r2SCANh gives Bi2ClDyO4 in P4/mmm an ion-clamped dielectric constant of 4.86, a lowest zone-centre optical mode frequency of 59 cm^-1 and a frequency of the highest optical mode at the Γ point (LO–TO splitting included) of 564 cm^-1.
r2SCANh predicts that pseudocubic P4Si3 in P-43m has an ion-clamped dielectric constant of 10.56, a lowest zone-centre optical mode frequency of 165 cm^-1 and a frequency of the highest optical mode at the Γ point (LO–TO splitting included) of 542 cm^-1.
DFT-HSE06 predicts that La2LiNbO6 in P21/c has an ion-clamped dielectric constant of 4.27, a lowest zone-centre optical mode frequency of 66 cm^-1 and a frequency of the highest optical mode at the Γ point (LO–TO splitting included) of 732 cm^-1.
r2SCAN+U gives CoO4SmSr in I4mm an ion-clamped dielectric constant of 5.38, a lowest zone-centre optical mode frequency of 114 cm^-1, a frequency of the highest optical mode at the Γ point (LO–TO splitting included) of 737 cm^-1, a lowest polar phonon frequency of 114 cm^-1 and a birefringence in the static limit of 0.758.
DFT-r2SCAN predicts that CaGeO3 wollastonite has an ion-clamped dielectric constant of 2.96, a wavenumber of the softest optical phonon of 65 cm^-1, a frequency of the highest optical mode at the Γ point (LO–TO splitting included) of 943 cm^-1 and a Pekar factor 1/ε∞ − 1/ε_0 of 0.207.
DFT-HSE06 predicts that Sr3Ga2O6 in R-3 has an ion-clamped dielectric constant of 3.07, a lowest zone-centre optical mode frequency of -92 cm^-1 and a frequency of the highest optical mode at the Γ point (LO–TO splitting included) of 816 cm^-1.
DFT-r2SCAN gives In2O4Sr in Pnma an ion-clamped dielectric constant of 4.18, a lowest zone-centre optical mode frequency of 71 cm^-1 and a frequency of the highest optical mode at the Γ point (LO–TO splitting included) of 607 cm^-1.
DFT-HSE06 gives Ba4O12TiZr3 in P4/mmm an ion-clamped dielectric constant of 4.49, a lowest zone-centre optical mode frequency of -335 cm^-1 and a frequency of the highest optical mode at the Γ point (LO–TO splitting included) of 741 cm^-1.
r2SCANh gives Ba2O6PrSb in R-3 an ion-clamped dielectric constant of 3.86, a lowest zone-centre optical mode frequency of 34 cm^-1 and a frequency of the highest optical mode at the Γ point (LO–TO splitting included) of 753 cm^-1.
B3LYP gives CaTiO3 in R-3c an ion-clamped dielectric constant of 5.16, a lowest zone-centre optical mode frequency of -162 cm^-1 and a frequency of the highest optical mode at the Γ point (LO–TO splitting included) of 828 cm^-1. In the lab, CaTiO3 (Pnma) shows an electronic permittivity of 5.7 (single crystal, infrared reflectivity fit).
r2SCANh predicts that spinel ZnIn2O4 in Fd-3m has an ion-clamped dielectric constant of 3.96, a lowest zone-centre optical mode frequency of 82 cm^-1 and a frequency of the highest optical mode at the Γ point (LO–TO splitting included) of 612 cm^-1.
DFT-HSE06 gives La4O9Sr3 in Cc an ion-clamped dielectric constant of 3.95, a lowest zone-centre optical mode frequency of 29 cm^-1 and a frequency of the highest optical mode at the Γ point (LO–TO splitting included) of 550 cm^-1.
HSE06, on the structure from r2SCAN+U gives Zn2VO4 in Imma an ion-clamped dielectric constant of 4.68.
DFT-HSE06 predicts that orthorhombic Y2W3O12 in Pbcn has an ion-clamped dielectric constant of 2.54, a lowest zone-centre optical mode frequency of 37 cm^-1 and a frequency of the highest optical mode at the Γ point (LO–TO splitting included) of 1039 cm^-1.
HSE06, on the structure from r2SCAN predicts that wolframite NiO4W has an ion-clamped dielectric constant of 5.02.
DFT-HSE06 predicts that Cu3LaSe3 in P-31m has an ion-clamped dielectric constant of 8.16, a lowest zone-centre optical mode frequency of 58 cm^-1 and a frequency of the highest optical mode at the Γ point (LO–TO splitting included) of 206 cm^-1.
r2SCANh gives BGa3N4 in Cm an ion-clamped dielectric constant of 5.17, a lowest zone-centre optical mode frequency of -163 cm^-1 and a frequency of the highest optical mode at the Γ point (LO–TO splitting included) of 971 cm^-1.
PBEsol+U, on the structure from r2SCAN+U gives Gd4Mo4O11 in Pbam an ion-clamped dielectric constant of 6.42.
DFT-r2SCAN predicts that LiNbO3-type O3SnZn in R3c has an ion-clamped dielectric constant of 4.33, a lowest zone-centre optical mode frequency of 111 cm^-1 and a frequency of the highest optical mode at the Γ point (LO–TO splitting included) of 704 cm^-1.
r2SCANh gives GaLuO4Zn in R3m an ion-clamped dielectric constant of 3.73, a lowest zone-centre optical mode frequency of 87 cm^-1 and a frequency of the highest optical mode at the Γ point (LO–TO splitting included) of 705 cm^-1.
HSEsol gives kesterite Ag2ZnGeS4 in I-4 an ion-clamped dielectric constant of 6.03, a lowest zone-centre optical mode frequency of 37 cm^-1, a frequency of the highest optical mode at the Γ point (LO–TO splitting included) of 416 cm^-1 and a highest principal value of the static permittivity tensor ε(0) of 8.5.
DFT-r2SCAN predicts that ScSbTe3 in Pnma has an ion-clamped dielectric constant of 12.81.
DFT-r2SCAN gives La2O2Te in P-3m1 an ion-clamped dielectric constant of 5.88, a lowest zone-centre optical mode frequency of 100 cm^-1 and a frequency of the highest optical mode at the Γ point (LO–TO splitting included) of 530 cm^-1.
DFT-r2SCAN predicts that chalcopyrite CuGaS2 in I-42d has an ion-clamped dielectric constant of 7.42, a lowest zone-centre optical mode frequency of 84 cm^-1 and a frequency of the highest optical mode at the Γ point (LO–TO splitting included) of 389 cm^-1. Experiment gives CuGaS2 (I-42d) an electronic permittivity of 6.15 (298 K).